Calculated properties

AlGaNb<sub>2</sub>O<sub>8</sub> (aluminum gallium niobium oxide) (Cm), -0.5% uniaxial strain along [001]; PET-MAD-S 1.6+D3(BJ) (machine-learned potential); E<sub>strain</sub> 0.220 meV/atom; applied uniaxial stress (σ > 0 for tension) -1.159 GPa
Zr3PdNi3P4 (Pm); PET-OMat-S (machine-learned potential); heat of formation -1.00 eV/atom
C7H7ClO4 (P-1); r2SCAN+D3(BJ); mean atomic volume 10.0 Å^3/atom; vs experimental value: volume = 10.36 Å³/atom (120 K, diffraction)
Ag<sub>2</sub>AsPO<sub>6</sub> (C2/m); PBEsol; average electron effective mass 0.41 m_0
Li3AsSSe3 (Amm2), Cm order with 42% unlike pairs; r²SCAN; mean atomic volume 23.3 Å^3/atom
Ba<sub>2</sub>TiRuO<sub>6</sub> (barium titanium ruthenium oxide) (P4/mmm), P4/mmm order with 67% unlike pairs; PBEsol+DMFT; max. long-lived d moment (PM state) 1.197 μB; maximum equal-time d-shell moment 1.845 μB; quasiparticle mass enhancement 2.634
AlBiSe (Pnma), on the lattice of AlBiTe; r²SCAN; mean nearest-neighbour distance 2.575 Å; average of the 3 shortest interatomic distances from the Se site 2.522 Å
HfSnS<sub>3</sub>Te (P3m1); vdW-DF-C09; mean atomic volume 24.2 Å^3/atom